## In1 N2 Sc1 (space group R-3m), under biaxial strain of +1% in the (10-10) plane
PBEsol results
remark: without LO-TO splitting
highest optical phonon frequency at Γ: 569 cm⁻¹

## ZnHgSSe (space group R3m)
Stillinger-Weber (force field) results
average volume per atom: 24.0 Å³/atom

## Co1 Se4 V2 (space group C2/m), +2% uniaxial strain parallel to [100]
PET-OMAD-S (machine-learned potential) results
average volume per atom: 16.1 Å³/atom

## Te (space group P4/mmm)
PET-OMAD-S (machine-learned potential) results
G_VRH: 6.11 GPa
VRH Young's modulus: 17.62 GPa
isotropic Poisson ratio (VRH): 0.441
polycrystalline longitudinal sound velocity: 2.917 km s⁻¹
transverse elastic wave velocity in the polycrystal: 0.948 km s⁻¹
Θ_D (elastic): 102.1 K
measured: Te (P3121): Young's modulus 41 GPa; Te (P3221): transverse speed of sound 1.41 km/s (polycrystal, 98% dense, ultrasonic pulse-echo); Te (hexagonal, P3121): Poisson's ratio 0.33, longitudinal speed of sound 2.61 km/s (293 K); Te (trigonal, P3121): shear modulus 16 GPa, Debye temperature 153 K

## cubic perovskite TlMnF3, +1.5% uniaxial strain parallel to [001]
r2SCAN results
remark: doubtful
m_h* (harmonic average over directions): 3.667 m_e

## Ge1 Si1 Sn1 (space group Cm), under biaxial strain of -0.8% in the (100) plane
r2SCAN results
strain-induced change in total energy: 1.539 meV per atom
mean biaxial stress (tension positive): -1.222 GPa

## Hf2VWSi4 (space group Pmmm)
r2SCAN results
DOS within ~0.2 eV of E_F: 0.644 states/eV per atom

## TaZn2 (space group Fd-3m), on the lattice of MgZn2
PBEsol results
average nearest-neighbor distance: 2.713 Å
Ta-site bond length averaged over the 16 nearest neighbours: 3.041 Å

## δ-ZrH2 (space group Fm-3m)
WC results
remark: doubtful: the average over energy may be far from the value at the Fermi level itself, and can even change the other way
DOS within ~0.2 eV of E_F: 0.459 states/eV per atom

## O4 Ti1 V1 (space group I-4m2), +2.4% uniaxial strain parallel to [001]
HSE06 results
calculated VBM–CBM gap: 0.00 eV

## Ge9 Si3 Sn4 (space group P3m1), +3% uniaxial strain parallel to [0001]
PET-OMAD-S (machine-learned potential) results
average volume per atom: 25.4 Å³/atom

## matlockite (PbFCl) (space group P4/nmm)
SevenNet-l3i5 (machine-learned potential) results
G_VRH: 15.04 GPa
VRH Young's modulus: 40.10 GPa
elastic stiffness constant C11: 68.95 GPa
elastic stiffness constant C12: 31.10 GPa
elastic stiffness constant C13: 31.42 GPa
elastic stiffness constant C33: 44.26 GPa

## O5 Ta2 (space group Cmmm), under biaxial strain of +1% in the (100) plane
PBEsol results
remark: doubtful
m_e*: 0.42 m_e

## S1 Se1 W1, free-standing 2D crystal, biaxially strained in plane by -2%
PBE results
remark: doubtful
E_vac − E_CBM: 3.26 eV

## CdZnF4 (space group Cmmm)
PBEsol results
average volume per atom: 13.3 Å³/atom

## W2Se3Te (space group P3m1)
rev-vdW-DF2 results
average volume per atom: 21.7 Å³/atom

## Co1 Si1 V1 (space group F-43m)
PBE results
bulk modulus: 193 GPa

## Br1 P1 Zn2 (space group R3m), +2.25% [11-20]/[1-100] shear strain
vdW-DF-cx results
remark: doubtful: so small a gap may close between the k-points
calculated VBM–CBM gap: 0.04 eV

## Hg1 La2 Pb1 Si2 (space group Imm2)
PBEsol results
unit cell dimension a: 4.378 Å
lattice constant b: 4.565 Å
unit-cell edge length c: 15.15 Å
ρ_calc: 8.133 g/cc
average nearest-neighbor distance: 2.793 Å

## Bi5 Sb3 (space group R3m)
r2SCAN+rVV10 results
bulk modulus: 38 GPa

## Cd1 Hg1 S4 Zn2 (space group P3m1), under biaxial strain of +1.2% in the (0001) plane
SevenNet-0 (machine-learned potential) results
strain-induced change in total energy: 2.039 meV per atom
mean biaxial stress (tension positive): 1.146 GPa

## S4 Ti1 Zr1 (space group P21/m)
PBEsol results
average volume per atom: 18.3 Å³/atom

## CaGa6 (space group Pm-3m)
MACE-MPA-0 (machine-learned potential) results
remark: doubtful: the cell is unstable against strain in DFT
elastic stiffness constant C11: 70.30 GPa
elastic stiffness constant C12: 20.87 GPa
elastic stiffness constant C44: -13.70 GPa

## C1 N3 Zr6 (space group R3), +2.25% uniaxial strain parallel to [0001]
PBE results
average volume per atom: 14.9 Å³/atom

## Bi2 O1 Se2, free-standing 2D crystal
PBE results
unit cell dimension a: 4.051 Å
average nearest-neighbor distance: 2.608 Å
height difference Δz between the highest and lowest atoms: 12.24 Å

## Al3 Cu2 Ir1 (space group Fmm2), under 1.5 GPa
r2SCAN results
maximum first-shell bond length around copper: 2.730 Å
volumetric strain: -0.945 %

## Ag5 F13 Ti2 (space group C2/m)
PET-MAD-S 1.6 (machine-learned potential) results
remark: without LO-TO splitting
highest optical phonon frequency at Γ: 544 cm⁻¹

## Ag3 Br2 Cl2 Li1 (space group P4mm), +1% uniaxial strain parallel to [100]
GFN1-xTB (tight binding) results
strain-induced change in total energy: 0.134 meV per atom
uniaxial stress (tension positive): 0.191 GPa

## C1 Cr1 Hf1 (space group P3m1)
PET-OMat-S (machine-learned potential) results
formation energy per atom: -0.29 eV atom⁻¹

## Mo (space group Im-3m)
r2SCAN results
DOS within ~0.2 eV of E_F: 0.538 states/eV per atom
⟨v_F⟩: 8.576 10⁵ m/s

## Cu2NiIn (space group F-43m), at 10 GPa
PBEsol results
DOS within ~0.2 eV of E_F: 0.388 states/eV per atom
⟨v_F⟩: 8.677 10⁵ m/s

## CuAlAs2P2 (space group C2), -0.5% biaxial strain in the (001) plane
PBEsol results
strain-induced change in total energy: 0.516 meV per atom
mean biaxial stress (tension positive): -0.869 GPa